First-principles data

We ran DFT (LDA) on Ag3C6CoN6 (space group P-31m) and found that its electron effective mass is 1.50 electron masses.
We ran DFT-HSE06 on MnNi5 intermetallic (space group P-62m) (-0.75% biaxial strain in the (0001) plane) (remark: doubtful) and found that its energy relative to the unstrained cell is 1.322 meV/atom and its mean in-plane stress, positive in tension is -2.498 GPa.
Measurements on BaTiO3 (Amm2) find a volume of 12.87 Å³/atom (diffraction). We ran rigid-ion Morse (force field) on barium titanate (BaTiO3) (space group Amm2) (remark: doubtful) and found that its volume is 12.8 Å³ per atom.
In the lab, Cu2HgSnS4 (tetragonal, I-42m) shows a density of 5.66 g/cm³ (from X-ray cell). We ran DFT-r2SCAN on copper mercury tin sulfide (Cu2HgSnS4) (space group Aem2) and found that its lattice constant a is 7.903 Å, its lattice constant b is 7.903 Å, its lattice constant c is 11.05 Å, its density is 5.531 g/cm³ and its mean distance to the nearest neighbour is 2.324 Å.
We ran DFT-r2SCAN on Li7Sn intermetallic (space group P-1) and found that its bulk modulus is 20 GPa.
When Mn2Au3 (space group I4/mmm) (+3% biaxial strain in the (001) plane, other dimensions held) is calculated with DFT-PBEsol, the density of states within about 0.2 eV of the Fermi level is 0.440 states/eV per atom, the spin polarisation near the Fermi level is -26.46 %, the largest spin moment on one atom is 3.895 μB, the orbital moment of the most magnetic element is -0.007 μB, the energy relative to the unstrained cell is 23.72 meV/atom and the mean in-plane stress, positive in tension is 7.547 GPa.
We ran DFT-PBEsol on AsP2Sb3Sc6 (space group C2/m) (-0.5% biaxial strain in the (010) plane) and found that its calculated band gap is 0.00 eV.
We ran SCAN on ZnIn2 intermetallic (space group Fm-3m) (remark: doubtful) and found that its mean Fermi velocity is 13.67 10⁵ m/s.
We ran PET-OMAD-S (machine-learned potential) on CPb2Si (space group R3m) and found that its volume is 21.1 Å³ per atom.
We ran MACE-MPA-0 (machine-learned potential) on zinc nitride (Zn6N) (space group P-31m) and found that its elastic constant C11 is 83.71 GPa, its elastic constant C12 is 74.30 GPa, its elastic constant C13 is 73.39 GPa, its elastic constant C33 is 107.6 GPa and its elastic constant C44 is 13.77 GPa.
When La2Ir3CuGa4 intermetallic (space group P-4m2) (+2% biaxial strain in the (110) plane) is calculated with r²SCAN+SOC, the density of states within about 0.2 eV of the Fermi level is 0.660 states/eV per atom.
When yttrium niobium oxide (Y3NbO7) (space group Pnma) is calculated with r²SCAN+D3(BJ)-ATM, the volume is 13.1 Å³ per atom.
When IrAu7 intermetallic (space group Fm-3m) is calculated with mBEEF, the calculated band gap is 0.00 eV.
When C2SiTi (space group P-4m2) is calculated with DFT-PBEsol, the formation energy is -0.04 eV per atom.
We ran DFT-PBEsol on Y2PdZn intermetallic (space group P4/mmm) and found that its elastic constant C13 is 57.44 GPa, its elastic constant C33 is 113.0 GPa, its elastic constant C44 is 35.99 GPa, its Poisson's ratio (Hill average) is 0.308, its longitudinal speed of sound in a polycrystal is 4.322 km/s and its transverse speed of sound in a polycrystal is 2.277 km/s.
We ran TM on C24H22N2O4 (space group P-1) (at 1.5 GPa) and found that its electron effective mass is 1.57 electron masses.
When cobalt nickel silicide (CoNi3Si4) (space group R3) (+2% biaxial strain in the (11-20) plane) is calculated with DFT-HSE06, the density of states within about 0.2 eV of the Fermi level is 0.166 states/eV per atom.
We ran DFT-HSE06 on BiSTeTl (space group R3m) (on the lattice of KBiSTe) and found that its calculated band gap is 1.06 eV.
When SnGeSi4N8 (space group I-4) is calculated with DFT-PBEsol, the lowest optical phonon at the zone centre (negative if imaginary) is 141.3 cm⁻¹.
When cesium hexafluoroscandate (Cs3ScF6) (space group Fm-3m) is calculated with B1WC, the calculated band gap is 8.10 eV.
We ran DFT-PBEsol on Ca4RhGa3 intermetallic (space group Pmm2) and found that its density of states within about 0.2 eV of the Fermi level is 0.564 states/eV per atom.
We ran MS-B86bl on Ti3FeRh2 intermetallic (space group P4/mmm) and found that its density of states within about 0.2 eV of the Fermi level is 0.794 states/eV per atom.
When Hf2S2Se8Sn3 (space group P3m1) (+4.5% biaxial strain in the (0001) plane, other dimensions held) is calculated with HSE06+D3, the calculated band gap is 1.44 eV.
We ran DFT-PBEsol on HfLaNO2 (space group Imma) (at 2.5 GPa) and found that its volume is 13.4 Å³ per atom.
We ran vdW-DF3-opt2 on ScSe3Si (space group R-3) and found that its calculated band gap is 1.22 eV.
We ran PET-OMAD-S (machine-learned potential) on lithium mercury bromide (Li2HgBr4) (space group Ama2) and found that its formation energy is -1.16 eV per atom.
We ran DFT (LDA) on lanthanum nickel manganese germanide (La2Ni3MnGe4) (space group P-4m2) (remark: doubtful) and found that its spin polarisation near the Fermi level is 17.91 %.
We ran PBEsol+DMFT on calcium ruthenium copper silicide (CaRuCuSi2) (space group I-4m2) and found that its largest lasting moment of a d shell in the paramagnet is 0.105 μB, its largest instantaneous moment of a d shell is 1.403 μB and its mass enhancement of the quasiparticles is 1.082.
When Mo2NbW5 intermetallic (space group Cmmm) is calculated with DFT-r2SCAN, the density of states within about 0.4 eV of the Fermi level is 0.439 states/eV per atom, the shear modulus (Hill average) is 138.2 GPa, the Young's modulus (Hill average) is 357.4 GPa, the Poisson's ratio (Hill average) is 0.293, the longitudinal speed of sound in a polycrystal is 5.508 km/s and the transverse speed of sound in a polycrystal is 2.981 km/s.
We ran DFT-r2SCAN on Cu3Co5 intermetallic (space group Pmm2) and found that its magnetic moment is 1.14 μB per atom.
We ran MACE-MPA-0 (machine-learned potential) on calcium niobium vanadium oxide (CaNbVO6) (space group P-1) (P-1 order with 67% unlike pairs) and found that its bulk modulus is 84 GPa.
When A15 trivanadium silicide (+1.5% uniaxial strain along [111], other dimensions held) is calculated with DFT-r2SCAN, the mean distance to the nearest neighbour is 2.422 Å, the shortest distance from Si to its first shell of neighbours is 2.630 Å and the longest distance from Si to its first shell of neighbours is 2.631 Å.